{"formula": "pyrochlore V2Lu2O7", "case": "uniaxial [110] strain of +2.4%", "xc": "DFT (PBEsol)", "volume [Å3/atom]": 11.0}
{"formula": "tungsten diphosphide (WP2)", "sg": "Cmc2_1, orthorhombic", "case": "(100) in-plane biaxial strain of +1%", "xc": "MACE-MPA-0 (machine-learned potential)", "energy relative to the unstrained structure [meV/atom]": 3.510, "average in-plane normal stress (+ tensile, − compressive) [GPa]": 3.780}
{"formula": "NaFeS3 (sodium iron sulfide)", "sg": "R-3, rhombohedral", "case": "(0001) in-plane biaxial strain of +2%", "xc": "vdW-DF3-opt1", "remark": "without LO-TO splitting", "highest phonon wavenumber at q = 0 (without LO–TO splitting) [1/cm]": 398}
{"formula": "Pt-Cu-Zn compound PtCu2Zn3", "sg": "P4/mmm, tetragonal", "xc": "HSE06 hybrid DFT", "density of states within about 0.2 eV of the Fermi energy [states/eV per atom]": 0.225, "C11 [GPa]": 148.0, "C12 [GPa]": 121.8, "C13 [GPa]": 128.4, "C33 [GPa]": 107.9, "C44 [GPa]": 80.69}
{"formula": "LuNi4Al", "sg": "F-43m", "xc": "HSE06 hybrid DFT", "remark": "without LO-TO splitting", "highest phonon wavenumber at q = 0 (without LO–TO splitting) [1/cm]": 351}
{"formula": "scandium aluminate (ScAlO3)", "sg": "P2_1/m, monoclinic", "case": "(100) in-plane biaxial strain of -1.5%", "experimental value": "unstrained ScAlO3 (Pnma): volume 9.30 Å³/atom (293 K, diffraction)", "xc": "rigid-ion Morse (force field)", "volume [Å3/atom]": 11.5}
{"formula": "LaYMo2N6 (lanthanum yttrium molybdenum nitride)", "sg": "Pm, monoclinic", "xc": "r2SCAN meta-GGA", "volume [Å3/atom]": 16.1}
{"formula": "Sb2S2Te", "sg": "Cm, monoclinic", "xc": "PET-OMAD-S+D3(BJ) (machine-learned potential)", "volume [Å3/atom]": 24.6}
{"formula": "Ta-Cu-In compound TaCu2In", "sg": "Fm-3m, cubic", "case": "at the lattice parameters of TaOs2In", "xc": "HSE06 hybrid DFT", "density of states within about 0.2 eV of the Fermi energy [states/eV per atom]": 0.377, "average v_F [10⁵ m/s]": 4.671}
{"formula": "rubidium niobate (RbNbO3)", "sg": "R3m, rhombohedral", "experimental value": "RbNbO3 (P-1): volume 17.27 Å³/atom (diffraction)", "xc": "r2SCAN meta-GGA", "volume [Å3/atom]": 13.7}
{"formula": "CaPt3B (calcium platinum boride)", "sg": "P4mm, tetragonal", "xc": "SevenNet-l3i5 (machine-learned potential)", "remark": "without LO-TO splitting", "highest phonon wavenumber at q = 0 (without LO–TO splitting) [1/cm]": 619}
{"formula": "CuPt-type AlInP2", "experimental value": "In0.5Al0.5P (zincblende random alloy, F-43m): smallest direct gap 2.6 eV (film, low-temperature optical absorption)", "xc": "RS-DDH", "calculated direct gap E_g,dir [eV]": 2.259}
{"formula": "CuFeI4 (copper iron iodide)", "sg": "I-4, tetragonal", "xc": "rev-vdW-DF2", "remark": "not the ground state; doubtful: it includes the strain energy of another functional's geometry", "formation energy from the elements [eV/atom]": -0.44}
{"formula": "CuAlTe2", "sg": "I-42d", "case": "-0.8% biaxial strain in the (001) plane", "experimental value": "unstrained CuAlTe2 (I-42d): band gap 2.06 eV", "xc": "PBEsol+D3", "calculated direct gap E_g,dir [eV]": 1.462}
{"formula": "SnSi7", "sg": "R3", "case": "+4.5% biaxial strain in the (0001) plane", "xc": "SCAN0", "volume [Å3/atom]": 20.6}
{"formula": "AgMnInTe3 (silver manganese indium telluride)", "sg": "P1, triclinic", "case": "(100) in-plane biaxial strain of -3%", "xc": "DFT (PBEsol)", "total magnetic moment per atom [Bohr magnetons per atom]": 0.00}